Simulation summary

Within r²SCAN+U+rVV10, Cs2LiCrCl6 [P-3m1] is found to have a volume of 26.2 Å^3/atom.

Within r2SCAN, monoclinic As2Se3 [P21/c] is found to have a volume of 28.2 Å^3/atom. In experiments on As2Se3 (P21/c), the volume is 25.93 Å³/atom (diffraction).

Li3Sc3Pt2Sn3 [P3m1] was studied in r2SCAN, where its volume equals 18.1 Å^3/atom.

K4OBr2 [I4/mmm] was studied in PBE, where its volume equals 32.7 Å^3/atom. As measured, K4OBr2 (I4/mmm) has a volume of 31.25 Å³/atom (diffraction).

Ag5(PO4)Se [P4/nmm] was studied in r2SCAN, where its volume equals 15.7 Å^3/atom.

Within HSE06, Cs2NaYBr6 double perovskite is found to have a volume of 37.4 Å^3/atom. In experiments on it, the volume is 36.12 Å³/atom (diffraction).

Within r2SCAN, TiW5Tc2 [Pn-3m] is found to have a volume of 15.4 Å^3/atom.

LiBaSrPt3 [R3m] was studied in rev-vdW-DF2, where its volume equals 20.5 Å^3/atom.

Within r2SCAN, LuCo2Si2 [I4/mmm] is found to have a volume of 13.9 Å^3/atom.

CrRe3B2 [Cmcm] was studied in r2SCAN, where its volume equals 11.0 Å^3/atom.

MgCoFeO4 [Imma] was studied in r²SCAN+U, where its volume equals 10.3 Å^3/atom.

CaAs [P-62m] was studied in PBE, where its volume equals 26.6 Å^3/atom. When it is measured, the volume is 26.39 Å³/atom (diffraction).

Within r2SCAN, BaCu2SnSe4 [Ama2] is found to have a volume of 26.7 Å^3/atom. Experimentally, it has a volume of 26.37 Å³/atom (298 K, diffraction).

Within r²SCAN+rVV10, K4Cu3Cl8 [Cmmm] is found to have a volume of 26.6 Å^3/atom.

ZrGeTe [P4/nmm] was studied in r²SCAN+rVV10, where its volume equals 22.8 Å^3/atom. Experimentally, ZrGeTe (P4/nmm) has a volume of 21.42 Å³/atom (diffraction).

Within r2SCAN, K8Sb [I4/mmm] is found to have a volume of 57.8 Å^3/atom.